Simulation summary

VPtGa (space group P63/mmc) was studied in PET-OMat-S (machine-learned potential) (remark: not the ground state), where its lowest optical phonon at the zone centre (negative if imaginary) equals 66.93 cm⁻¹.
Nb4W (space group I4/m) was studied in PET-OMat-S (machine-learned potential), where its energy of formation equals 0.0 eV/atom.
Within MACE-MPA-0 (machine-learned potential), SnHgSeTe (space group No. 119) is found to have a lowest optical phonon at the zone centre (negative if imaginary) of -50.98 cm⁻¹.
Within HSE06, IrSn2 (space group Fm-3m) (+1.6% biaxial strain in the (001) plane) is found to have a calculated band gap of 0.0 eV. In experiments on unstrained IrSn2 (Fm-3m), the band gap is 0 eV (a metal, no gap).
Within PBEsol, cotunnite hafnium dioxide (space group No. 62) (+2% uniaxial strain along [010]) is found to have a volume of 10 Å³/atom. Measurements on unstrained HfO2 (P21/c) find a volume of 11.53 Å³/atom (diffraction).
Hf₂CoIn (space group No. 123) (spins alternating (001) planes) was studied in HISS (remark: doubtful: it includes the strain energy of another functional's geometry), where its energy relative to the ferromagnetic start equals 1.08 meV per Co atom.
Within HSE06+D3, diarsenic trisulfide (space group No. 2) (+1% biaxial strain in the (001) plane) is found to have a lattice constant a of 5.849 Å, a lattice constant b of 8.945 Å, a lattice constant c of 10.56 Å, a density of 3.125 g/cm³, a mean distance to the nearest neighbour of 2.253 Å and a shortest distance from As to its first shell of neighbours of 2.248 Å. In experiments on As2S3 (P-1), a = 5.758, b = 8.717, c = 10.268 Å (single crystal, single-crystal X-ray diffraction, on the paper's own axes). In experiments on unstrained As2S3 (monoclinic, P21/c), the density is 3.46 g/cm³ (298 K).
TiSn2Pt2S10 (space group P3m1) was studied in HSE06, where its calculated smallest direct gap equals 1.000 eV.
ordered In₀.₂₅Ga₀.₇₅P (space group No. 115) was studied in r2SCAN, where its volume equals 22 Å³/atom.
ordered RhAl₁.₅In₁.₅ (space group No. 26) (at 2 GPa) was studied in r2SCAN, where its lattice constant a equals 7.926 Å, its lattice constant b equals 5.161 Å, its lattice constant c equals 7.034 Å, its density equals 7.285 g/cm³, its mean distance to the nearest neighbour equals 2.586 Å and its shortest distance from In to its first shell of neighbours equals 2.695 Å.
Within LDA, InCuS (space group No. 62) is found to have a calculated band gap of 0.2 eV.
Mn₅Co₂Ni₅ (space group No. 12) was studied in PBEsol (remark: doubtful), where its mean distance from the Mn site to its 12 nearest neighbours equals 2.491 Å.
Within PET-OMat-S (machine-learned potential), MgScAu (space group No. 189) (remark: doubtful: it relaxed to a cell whose proportions differ from the given one's by over 8%) is found to have an energy of formation of -0.6 eV/atom.
Within PBEsol, ordered LiLuPdSi₀.₅Ge₀.₅ (space group No. 160) is found to have a mean electron mass of 0.38 m_e.
FePt₃Cd₂ (space group No. 123) was studied in HSE06 (remark: without LO-TO splitting), where its top optical phonon equals 242 cm-1.
Fe₇Co₅PtNi (space group No. 99) was studied in EAM (force field) (remark: doubtful: it relaxed to a cell whose proportions differ from the given one's by over 8%), where its shear modulus (Hill average) equals 68.27 GPa, its Young's modulus (Hill average) equals 182.7 GPa, its elastic constant C11 equals 228.7 GPa, its elastic constant C12 equals 175.0 GPa, its elastic constant C13 equals 168.7 GPa and its elastic constant C33 equals 215.5 GPa.